First-principles data

With revTPSS, we obtain for Mn2CdO4 [Fddd] (remark: doubtful) a hole mass (harmonic mean over directions) of 1.797 m_e.
Calculations on ordered ZnS0.6Te0.4 [R3m] with PET-MAD-S 1.6 (machine-learned potential) yield a volume of 23.0 Å³/atom.
Calculations on Sn2NiCo2S2 [C2/m] with MACE-MPA-0 (machine-learned potential) yield a volume of 15.8 Å³/atom.
With LDA, we obtain for GeTaCSn [P3m1] a volume of 18.2 Å³/atom.
With PBEsol+D3, we obtain for trigonal Se [P3221] a volume of 22.9 Å³/atom. Experimentally, Se (P3221) has a volume of 27.26 Å³/atom (diffraction).
With r2SCAN+rVV10, we obtain for SnCuO2 [P4mm] (pressure: 2 GPa) a calculated band gap of 0.00 eV.
With PBEsol, we obtain for ZrTiO4 [Pmma] (-3% biaxial strain in the (001) plane) a volume of 12.5 Å³/atom.
Calculations on Na3As [P63/mmc] (lattice fixed to that of Na3Sb) with PBE0 yield a calculated smallest direct gap of 0.963 eV.
With PBEsol, we obtain for ordered Sc0.6In0.4N [I4/mmm] a shear modulus (Hill average) of 129.4 GPa, a Young's modulus (Hill average) of 318.9 GPa, an elastic constant C11 of 388.9 GPa, an elastic constant C12 of 83.69 GPa and an elastic constant C13 of 126.3 GPa.
With PBEsol, we obtain for ordered Sn0.5Ge0.5 [P3m1] a density of states within about 0.2 eV of the Fermi level of 0.120 states/eV per atom.
Calculations on NiPS3 [C2/m] (+3% equibiaxial strain in (001)) with PBE0 yield a calculated smallest direct gap of 3.647 eV and a largest spin moment on one atom of 1.499 μB. Measurements on unstrained NiPS3 (monoclinic layered honeycomb, C2/m) find an ordered moment of 1.05 μB (for Ni, quoted from earlier experiment). Measurements on unstrained NiPS3 (monoclinic, C2/m) find a band gap of 1.6 eV (approximate).
With PBE, we obtain for Cu2CdO3 [P3m1] a density of states within about 0.2 eV of the Fermi level of 0.854 states/eV per atom, a spin polarisation near the Fermi level of -26.62 % and a largest spin moment on one atom of 0.391 μB.
With PBE, we obtain for Mg3CdZn2O6 [Cm] (+2% biaxial strain in the (001) plane) a mean electron effective mass of 0.25 m_e.
With PBEsol, we obtain for ordered LiTa0.5Nb0.5O3 [R-3] (uniaxially strained by +3% along [11-20], zero transverse strain) a calculated smallest direct gap of 2.853 eV.
With PBE, we obtain for Nb3Si [I-4] (-1.5% equibiaxial strain in (001)) a strain normal to the (001) plane of 1.502 %.
With LDA (VWN), we obtain for Ga2AlScO6 [R3] a hole mass (harmonic mean over directions) of 2.086 m_e.
With LDA, we obtain for Ga6Fe6Hf [Immm] ((001) in-plane biaxial strain of +3%, no out-of-plane cell relaxation) a mean distance to the nearest neighbour of 2.497 Å, a shortest distance from Fe to its first shell of neighbours of 2.437 Å and a longest distance from Fe to its first shell of neighbours of 2.600 Å.
Calculations on SnC [P63mc] with PET-OMAD-S (machine-learned potential) yield a volume of 15.9 Å³/atom.
Calculations on ZrTi2S6 [P-3m1] with LDA yield a calculated band gap of 0.00 eV.
Calculations on ordered Ba0.5Sr0.5HfO3 [P4/mmm] (+0.8% equibiaxial strain in (001)) with PET-MAD-S 1.6 (machine-learned potential) yield a volume of 14.4 Å³/atom.
Calculations on GeSi2O6 [C222] (uniaxially strained by -2.25% along [001], zero transverse strain) with rigid-ion Morse (force field) yield an energy relative to the unstrained cell of 4.259 meV/atom and a uniaxial stress, positive in tension of -4.087 GPa.
With HSE06@PBE, we obtain for Ge6TeSe5 [Cm] (uniaxially strained by +2.4% along [001], zero transverse strain) (remark: doubtful: the step to a band edge, which was taken from another method's bands, may not hold here) a calculated band gap of 0.40 eV.
With r2SCAN, we obtain for TaNbW2Al12 [Pmmm] a formation energy of -0.29 eV/atom.
Calculations on ordered Sn0.5Si0.5O2 [Cmmm] (uniaxially strained by -0.5% along [100]) with PBE yield a volume of 10.2 Å³/atom.
With PBEsol, we obtain for Ge3C [P-3m1] a density of 5.457 g/cm³, a mean distance to the nearest neighbour of 2.103 Å, a lattice constant a of 3.628 Å, a lattice constant c of 12.27 Å and a mean distance from the C site to its 4 nearest neighbours of 2.029 Å.
With GFN1-xTB (tight binding), we obtain for In3PAs2 [C222] an energy relative to the I-4m2 order of -2.764 meV/atom.
Calculations on GaAl2BSb4 [P3m1] with PBE yield a formation energy of 0.11 eV/atom.
Calculations on TaGaSr2O6 [I4/m] ((001) in-plane biaxial strain of +1%, no out-of-plane cell relaxation) with PBE yield a mean electron effective mass of 1.41 m_e.
With optB88-vdW, we obtain for GaN [Fmm2] (at 1.5 GPa) (remark: without LO-TO splitting) a highest zone-center phonon frequency of 711 cm-1. As measured, GaN (F-43m) at ambient pressure has a highest zone-centre phonon of 552 cm⁻¹.
Calculations on Cd5S3Se2 [R3m] (-0.75% uniaxial strain along [0001]) with PBE+D4 yield a hole mass (harmonic mean over directions) of 0.274 m_e, an energy relative to the unstrained cell of 0.303 meV/atom and a uniaxial stress, positive in tension of -0.444 GPa.
Calculations on ordered Ba0.5Sr0.5F2 [P4/nmm] with LDA yield a volume of 16.6 Å³/atom.
Calculations on ordered Cd0.5Zn0.5Te [R3m] (-0.75% equibiaxial strain in (0001)) with AM05 yield an energy relative to the unstrained cell of 1.382 meV/atom and a mean in-plane stress, positive in tension of -0.593 GPa.